Formula & Symmetry & Case & measured & Theory & Volume [Å³/atom] \\
\hline
WZrN2 & P63/mmc & - & - & PET-OMat-S (machine-learned potential) & 11.2 \\
hexagonal YAlO$_{3}$ & P6$_{3}$/mmc & - & volume = 12.34 Å³/atom (diffraction) & DFT-PBEsol & 11.6 \\
InVN2Cl2 & Cm & -2% biaxial strain in the (100) plane & - & DFT (LDA) & 17.0 \\
Sn$_{5}$SbAs$_{6}$ & Cm & - & - & DFT (LDA) & 24.0 \\
InPb$_{2}$VO$_{6}$ & Amm2 & - & - & DFT (LDA) & 13.6 \\
cubic ReO$_{3}$ & - & relaxed from Im-3 & volume = 13.02 Å³/atom (diffraction) & MACE-MPA-0 (machine-learned potential) & 13.6 \\
Rb$_{2}$CuInF$_{6}$ & Fm$\bar{3}$m & - & - & rSCAN & 15.7 \\
WTa3N4 & P2/m & - & - & DFT-PBE & 10.7 \\